Simulation summary

In3GaAs4 (#160), biaxially strained by -0.8% in the (0001) plane
functional: DFT (PBEsol)
volume: 27 Å³/atom

Ru3IrCo3 (#156), uniaxial strain ε = -1% along [0001]
functional: PET-OMat-S (machine-learned potential)
volume: 13 Å³/atom

Mg2ZnCdO4 (#115)
functional: HSE06@PBE
calculated band gap: 3.0 eV

PbSi3C2Ge2 (#6), under an applied pressure of 20 GPa
functional: DFT (PBEsol)
density of states within about 0.2 eV of the Fermi level: 0.245 states/eV per atom

AlB2 (P6/mmm), +2.25% biaxial strain in the (10-10) plane
functional: PET-OMAD-S (machine-learned potential)
energy relative to the unstrained cell: 11.81 meV/atom
mean in-plane stress, positive in tension: 9.328 GPa

CaH2O2, nanosheet, biaxially strained in plane by +0.75%
functional: revPBE+D3(BJ)
energy relative to the unstrained cell: 0.351 meV/atom
mean in-plane stress, positive in tension: 0.430 N/m

KNbO3 (Amm2), +2% uniaxial strain along [100], other dimensions held
functional: PET-OMAD-S+D3(BJ) (machine-learned potential)
energy relative to the unstrained cell: 5.480 meV/atom
uniaxial stress, positive in tension: 6.904 GPa

2H-WSSe
functional: r2SCAN+D3(BJ)
remark: without LO-TO splitting
highest zone-center phonon frequency: 423 cm-1
measured: WSSe (Janus 2H-type monolayer, P3m1): highest zone-centre phonon = 423 cm⁻¹ (monolayer, 10 K, Raman)

hexagonal InGaO3 (P63/mmc)
functional: rev-vdW-DF2
calculated smallest direct gap: 1.743 eV
measured: InGaO3 (β-Ga2O3 type, C2/m): band gap = 3.3 eV (approximate)

TiTaAl2 (#47)
functional: DFT (PBEsol)
longest distance from Al to its first shell of neighbours: 2.848 Å

Ba2SnTiO6 (Fm-3m)
functional: DFT (PBE)
lowest optical phonon at the zone centre (negative if imaginary): 115.0 cm⁻¹
mean electronic relative permittivity: 5.334
long-wavelength refractive index (mean over directions): 2.309
birefringence (extraordinary less ordinary index): 0.000

HfAgGe (#139)
functional: DFT-LDA
calculated band gap: 0.0 eV

Cs2NaFeF6 (#225)
functional: DFT (PBE)
volume: 18 Å³/atom
measured: volume = 16.68 Å³/atom (diffraction)

Cu2InAlO4 (C2/m), +0.5% biaxial strain in the (001) plane
functional: RPBE
energy relative to the unstrained cell: 0.499 meV/atom
mean in-plane stress, positive in tension: 1.247 GPa

LaTiNSe2 (#24)
functional: MACE-MPA-0 (machine-learned potential)
bulk modulus: 81 GPa

CdI2-type MnI2, under an applied pressure of 8 GPa
functional: r2SCAN meta-GGA
remark: not the ground state
largest spin moment on one atom: 4.302 μB
measured: MnI2 (CdI2 type, P-3m1) at ambient pressure: ordered moment = 4.6 μB (for Mn, helimagnetic phase)

Ba3HfTi2O9 (Amm2), -1.2% uniaxial strain along [001]
functional: r2SCAN meta-GGA
remark: doubtful
hole mass (harmonic mean over directions): 1.345 m_e

CsKCl2 (Cmcm)
functional: SCAN
hole mass (harmonic mean over directions): 2.436 m_e

YF3 (#164), under an applied pressure of 12 GPa
functional: RPBE
calculated smallest direct gap: 7.926 eV

Hf4Se4TeS3, sheet
functional: HSE06 hybrid DFT
calculated smallest direct gap: 1.057 eV

R-Nb2O5
functional: DFT (PBE)
remark: doubtful: it includes the strain energy of another functional's geometry
formation energy: -2.6 eV/atom
measured: Nb2O5 (phase not stated): formation enthalpy = -462.96 kcal/mol, or -2.868 eV/atom (298 K)

GaVO4 (#152)
functional: r2SCAN meta-GGA
net magnetic moment: 0.0 μB/atom

LaRhAs (#109), uniaxial strain ε = +1.5% along [110]
functional: DFT (PBEsol)
calculated band gap: 0.0 eV

Mn2Co2N (P4/mmm)
functional: PET-OMat-S (machine-learned potential)
bulk modulus: 144 GPa

PtGe (#194)
functional: DFT (PBEsol)
density: 13.12 g/cm³
mean distance to the nearest neighbour: 2.581 Å
lattice constant a: 3.820 Å
lattice constant c: 5.360 Å
shortest distance from Pt to another atom: 2.581 Å

hexagonal ZnSe
functional: HSE06@PBE
calculated band gap: 2.1 eV
measured: band gap = 2.8 eV (wurtzite, 300 K, direct)

Sr4Hf3O10 (#139)
functional: DFT (PBE)
mean electron effective mass: 0.51 m_e

Ga5As4Sb (#44), biaxially strained by +0.5% in the (010) plane
functional: CHGNet 0.3.0 (machine-learned potential)
energy relative to the unstrained cell: 0.154 meV/atom
mean in-plane stress, positive in tension: 0.196 GPa

HfZrTi2O8 (Pm), -0.8% biaxial strain in the (001) plane
functional: PBE+U
mean electron effective mass: 1.04 m_e

MnPd2 (#62)
functional: DFT (PBEsol)
lattice constant a: 5.397 Å
lattice constant b: 3.930 Å
lattice constant c: 8.041 Å
density: 10.43 g/cm³
mean distance to the nearest neighbour: 2.655 Å
shortest distance from Mn to its first shell of neighbours: 2.646 Å

BaPbSn2O6 (#38)
functional: MACE-MPA-0 (machine-learned potential)
lowest optical phonon at the zone centre (negative if imaginary): 35.17 cm⁻¹

Rb2KFeF6 (#225), keeping the Rb2KScF6 lattice
functional: r2SCAN meta-GGA
largest spin moment on one atom: 4.269 μB